Computed values

[MACE-MPA-0 (machine-learned potential)] Si2N2O (Cmc21): bulk modulus = 128 GPa
[r2SCAN] GaAlN2 (R3m), ordering with R3m symmetry, 25% of pairs unlike: density = 4.750 g/cm³, mean distance to the nearest neighbour = 1.907 Å, lattice constant a = 3.135 Å, lattice constant c = 61.46 Å
[HSE03] hexagonal GeSb4Te7 (P-3m1), (0001)-plane biaxial strain: -1.2%: calculated band gap = 0.42 eV; vs observed: GeSb4Te7 (amorphous): optical gap = 0.5 eV (film, optical transmission)
[LDA] alpha-GaN: elastic Debye temperature = 627.1 K; vs observed: Debye temperature = 592 K (calorimetric, T→0 limit from published cryogenic heat capacities)
[PBEsol] CuAlTe2 (I-42d), +2.4% uniaxial strain along [110], other dimensions held: energy relative to the unstrained cell = 4.476 meV/atom, uniaxial stress, positive in tension = 2.157 GPa
[PBEsol] LiMg (P-6m2): density of states within about 0.2 eV of the Fermi level = 0.482 states/eV per atom, mean Fermi velocity = 8.196 10⁵ m/s
[PBE] Cs2LiInF6 (Fm-3m): density = 4.781 g/cm³, mean distance to the nearest neighbour = 2.349 Å, lattice constant a = 8.866 Å, mean distance from the Li site to its 6 nearest neighbours = 2.301 Å
[PET-MAD-S 1.6 (machine-learned potential)] GaSBr, sheet, -0.5% biaxial strain in its plane: lowest optical phonon at the zone centre (negative if imaginary) = 50.15 cm⁻¹
[rev-vdW-DF2] PbBr2 (R-3m): volume = 35.6 Å³/atom; vs observed: PbBr2 (Pnma): volume = 30.32 Å³/atom (diffraction)
[HSE06] Sc2GaN3 (I4/mmm), under uniaxial strain of -3.6% in the [001] direction: calculated smallest direct gap = 1.514 eV
[PBE] alpha-Ta2C, at a pressure of 10 GPa: density of states within about 0.2 eV of the Fermi level = 0.231 states/eV per atom, Drude plasma energy (mean over directions) = 3.674 eV, Drude plasma energy (in the basal plane) = 3.538 eV, Drude plasma energy (along c) = 3.931 eV, resistivity times mean free path, ρλ (mean over directions) = 22.27 10⁻¹⁶ Ω m², resistivity times mean free path, ρλ (in the basal plane) = 23.96 10⁻¹⁶ Ω m²
[PET-OMat-S (machine-learned potential)] ScNbGe2 (Amm2): energy of formation = -0.41 eV/atom